At the r2SCAN+U level, Cr3Lu2O12 [P1, No. 1] shows an energy of formation of -2.35 eV/atom. At the r2SCAN+rVV10 level, Zr3O5Se [Pmmn, No. 59] shows a volume of 13.0 Å³/atom. At the r2SCAN+U level, FeCrO3 [R-3] shows a density of 5.21 g/cm³ and an energy above competing phases of 5 meV/atom. Experimentally, FeCrO3 (R-3c) has a density of 5 g/cm³. According to r2SCAN, SnCdTl2Te4 [I-42m, No. 121] has a volume of 34.0 Å³/atom. In the lab, SnCdTl2Te4 (I-42m) shows a volume of 32.02 Å³/atom (175 K, diffraction). At the PBE level, CaBeF4 [P6222] shows a net moment of 0.00 μB/atom. At the PBE level, BeBaAsH [P3m1, No. 156] shows a net moment of 0.00 μB/atom. According to r2SCAN, HfAuAl [P4122] (no spin) has a bulk modulus of 151 GPa. At the r2SCAN level, D022 Ga3Hf shows a shear modulus of 83 GPa and a Young's modulus of 200 GPa. According to r2SCAN, ZnTl2Cl4 [I-42m, No. 121] has an energy of formation of -1.27 eV/atom. At the r2SCAN+rVV10 level, Y3NCl6 [P-1, No. 2] shows a volume of 24.2 Å³/atom. At the HSE06 level, Ba2CeMoO6 [Fm-3m] shows a computed least direct gap of 0.96 eV. At the r2SCAN level, TcBaBr6 [R-3m, No. 166] shows a magnetisation μ0M in r2SCAN of 0.00 T. At the r2SCAN level, Tl2AgScI6 [Fm-3m] shows a density of 5.53 g/cm³, an energy above competing phases of 91 meV/atom and a cohesive energy of 2.72 eV/atom. At the r2SCANh level, Be3Zn2Se5 [C2, No. 5] shows a computed band gap of 3.71 eV. At the r2SCAN level, AlWTi2 [Cmcm, No. 63] shows a volume of 16.0 Å³/atom. According to r2SCAN, MnMgCaN2 [P21/m, No. 11] has a volume of 12.8 Å³/atom.